DFT results

| Crystal | Symmetry | System | Method | Remark | Result | experimental value |
|---|---|---|---|---|---|---|
| Ba3Ca3BiSb2H3 | R32 | - | B1WC | - | mixing enthalpy with respect to P-6m2 BaCaBiH and P-6m2 BaCaSbH 0.452 meV per atom | - |
| KRbHgTe | F-43m | - | WC | - | hole effective mass (harmonic mean over directions) 0.549 m₀; G_VRH 9.48 GPa; Hill Young's modulus EH 23.81 GPa; elastic stiffness c11 24.85 GPa; elastic stiffness c12 11.93 GPa | - |
| Ca6STeSe4 | C2/m | - | DFT-PBEsol | - | wavenumber of the lowest-lying optical phonon at the Brillouin zone centre (negative if imaginary) 91.49 1/cm; relative permittivity εr (electronic contribution, averaged over directions) 5.950; directionally averaged long-wavelength refractive index 2.439 | - |
| TaCuGeSi | P4/nmm | - | optB88-vdW | - | E_form -0.2 eV per atom | - |
| Ni2AuIn | P4/mmm | - | PET-OMat-S (machine-learned potential) | - | wavenumber of the lowest-lying optical phonon at the Brillouin zone centre (negative if imaginary) 91.75 1/cm | - |
| Cs4AuCuAs2 | C2/m | uniaxial [100] strain of +0.75% | r2SCAN+rVV10 | - | mean atomic volume 34 Å^3/atom | - |
| MgLaPtGe2 | I-4m2 | - | DFT-PBEsol | - | elastic stiffness c33 172.2 GPa; elastic stiffness c44 67.98 GPa; VRH Poisson's ratio 0.262; polycrystalline P-wave velocity 4.576 km s⁻¹; polycrystalline transverse sound velocity 2.601 km s⁻¹; Debye temperature ΘD from the average sound velocity 319.4 K | - |
| NaCaLaF6 | P3 | -1% biaxial strain in the (0001) plane | hybrid DFT (HSE06) | - | calculated bandgap 9.7 eV | - |
| CdNbPd2 | P4/mmm | - | SevenNet-0 (machine-learned potential) | without LO-TO splitting | top zone-centre optical mode 151 1/cm | - |
| Ba2CaSbBr2Cl | P4/mmm | - | rev-vdW-DF2 | - | electron effective mass m* 0.25 m₀ | - |
| Cu2HgSnS4 | I-4 | - | CHGNet 0.3.0 (machine-learned potential) | - | mean atomic volume 22 Å^3/atom | - |
| AlAg2 | I4/mmm | - | MS-PBEl | - | electronic DOS in a window of about ±0.2 eV centered on the Fermi energy 0.214 states/eV per atom; mean Fermi velocity ⟨vF⟩ 12.12 10⁵ m/s | - |
| Y2Mn2Ga | Cmmm | - | HSEsol | - | wavenumber of the lowest-lying optical phonon at the Brillouin zone centre (negative if imaginary) -109.4 1/cm | - |
| In3AlAs3Sb | Pmm2 | at 1.5 GPa | DFT-PBEsol | - | wavenumber of the lowest-lying optical phonon at the Brillouin zone centre (negative if imaginary) 35.49 1/cm | - |
| D019 MoIr3 | - | - | SOGGA11 | - | mean atomic volume 14 Å^3/atom | volume 14.29 Å³/atom (diffraction) |
| ordered PbS0.4Se0.6 | R-3m | - | DFT (LDA) | - | calculated bandgap 0.3 eV | - |
| cubic CdSe | F-43m | biaxial ε∥ = -1%, (110) plane | AM05 | - | mean atomic volume 28 Å^3/atom | unstrained CdSe (P63mc): volume 28.05 Å³/atom (diffraction) |
| ordered Hg0.2Zn0.8Te | R3m | uniaxial [1-100] strain of +1.5% | r2SCAN+D4 | - | mean atomic volume 30 Å^3/atom | - |
| ScSbSe | P4/nmm | uniaxial [001] strain of +4.5% | MACE-MPA-0 (machine-learned potential) | - | E_strained − E_unstrained 13.14 meV per atom; uniaxial tensile stress (negative in compression) 3.532 GPa | - |
| ZnBe4S2Se3 | Imm2 | - | DFT (r2SCAN) | - | calculated minimum direct band gap 2.887 eV | - |
| Ti2MoPd | Fm-3m | - | OFR2 | - | electronic DOS in a window of about ±0.2 eV centered on the Fermi energy 0.426 states/eV per atom; mean Fermi velocity ⟨vF⟩ 3.676 10⁵ m/s | - |
| Hf2ZrNbN4 | P-6m2 | - | DFT (r2SCAN) | - | mean atomic volume 11 Å^3/atom | - |
| NaAuS | Cmcm | - | DFT-PBEsol | - | calculated bandgap 1.9 eV | - |
| WGa | Cmcm | - | HISS | - | calculated bandgap 0.0 eV | - |
| Au2SnGeTe4 | Fmm2 | in the unit cell of Ag2SnGeTe4 | r2SCAN+D3(BJ) | - | electronic DOS in a window of about ±0.2 eV centered on the Fermi energy 0.091 states/eV per atom | - |
| SiP | R-3m | - | r2SCAN+rVV10 | - | calculated minimum direct band gap 2.264 eV | SiP (Cmc21): band gap 1.71 eV |
| Sc2Te | I4/mmm | -1.5% biaxial strain in the (001) plane | PET-OMat-S (machine-learned potential) | - | E_strained − E_unstrained 3.619 meV per atom; average of the two in-plane principal stresses (tension taken as positive) -1.779 GPa | - |
| RbAuO2 | Cmcm | - | MACE-MPA-0 (machine-learned potential) | - | mean atomic volume 23 Å^3/atom | volume 20.89 Å³/atom (diffraction) |
| AlB2-type TiB2 | P6/mmm | - | PBEsol+DMFT | - | largest long-lived d-shell local moment in the paramagnetic state 0.060 Bohr magnetons; maximum equal-time d-shell moment 1.552 Bohr magnetons; mass enhancement m*/m 1.084 | - |
| NaSrCaInBr6 | R3 | - | DFT-PBEsol | - | E_form -1.8 eV per atom | - |
| ordered Hf0.5Zr0.5Zn | P4mm | - | DFT-PBEsol | - | elastic stiffness c13 90.26 GPa; elastic stiffness c33 158.3 GPa; elastic stiffness c44 69.30 GPa; direction-averaged ωp 4.448 eV; ωp (basal plane) 5.016 eV; c-axis Drude plasma frequency 3.005 eV | - |
| Ta2O5 | Pmmn | biaxial ε∥ = +0.8%, (100) plane | HSE06+BSE | - | BSE refractive index at 589 nm 2.234 | unstrained Ta2O5 (phase not stated): refractive index 2.28 (at 400 nm) |